- Pd2Ga (Pnma), (001) surface: PET-MAD, on a structure that it relaxed and DFT didn't ΔE_ads of C* (MLFF energy, MLFF-optimised geometry) 3.16 eV, adsorption energy E_ads of CH₃ (structure optimized and energy computed with a machine-learning interatomic potential) 0.73 eV, ΔE_ads(C) − ΔE_ads(CH₃) (MLIP energies, MLIP-relaxed geometry) 2.43 eV
- monoclinic CaO₅Pb₂ (C2/c): r²SCAN+rVV10 net magnetic moment μ 0.00 μB/atom
- CaAl2Se4 (Cccm): DFT (r2SCAN) formation energy from the elements -1.40 eV/atom
- hexagonal AlCSSc (P6₃mc): hybrid DFT (HSE06) computed E_g 1.26 eV
- (0001)-oriented layered LiO₂Rh surface: band alignment in G0W0 (on r²SCAN's bands) G0W0 ionization potential 3.57 eV, G0W0 electron affinity of the most stable surface 0.41 eV
- H in a dilute Ir–Ti alloy (50 ppm Ti) subjected to −1.5 GPa at 555 °C: DFT (PBE) (remark: positive pressure is hydrostatic tension) diffusion barrier 0.464 eV, trap binding energy E_b 0.145 eV
- trigonal As₂Au₃K₃ (P3̄m1): r²SCAN+rVV10 net magnetic moment μ 0.00 μB/atom
- GaN: GaN with 1 C, 1 Mg and 1 H added, and 2 Ga removed, in charge state +1, structure 05b930: our DFT code (PBEsol) energy relative to the starting structure -1.29 eV
- La3IrIn (Pm-3m): DFT (PBE) net magnetic moment μ 0.00 μB/atom
- orthorhombic BiF₆PbRb (Cmcm): DFT (r2SCAN) crystallographic density D_x 6.48 g/cm³, energy above the convex hull of competing phases 26 meV atom⁻¹
- hexagonal Pd₂Sc₃Sm₃Sn (P6̄2m): a learned potential, on a structure that the potential relaxed and DFT didn't volume after relaxation with a machine-learning interatomic potential instead of DFT 24.31 Å³/atom, E_f (MLIP energy and geometry, not DFT-relaxed) -0.555 eV/atom, MLIP energy above competing phases (MLIP-relaxed structure, no DFT relaxation) 139 meV atom⁻¹
- (0001)-oriented rhombohedral Pt₃Rb₂Tl₅ surface (R3̄m): DFT (r2SCAN) vacuum work function 1.24 eV
- Ba in 30 nm of Al6Ga14In16N36: VASP (PBE+U) defect energy level relative to the valence band maximum 1.093 eV, electron capture barrier ΔE_b 0.138 eV, log10 SRH carrier lifetime -8.27 s
- orthorhombic lithium gallium selenide: hybrid DFT (HSE06) computed minimum vertical gap between the valence and conduction bands 3.26 eV; vs experiment: band gap 3.66 eV (at 80 K, from the optical absorption edge, on a single crystal)
- Ga-doped Si (10^19.85 cm⁻³) grown at 900 °C: VASP (PBEsol with hybrid band edges) log10 p (cm^-3) 19.85, thermal ionisation energy of the acceptor 0.0431 eV, log10 of the solubility limit in cm⁻³ 19.47, supersaturation (μ − μ_sat) 0.179 eV
- cubic BaPt₄Sr (F4̄3m): DFT (PBE) net magnetic moment μ 0.00 μB/atom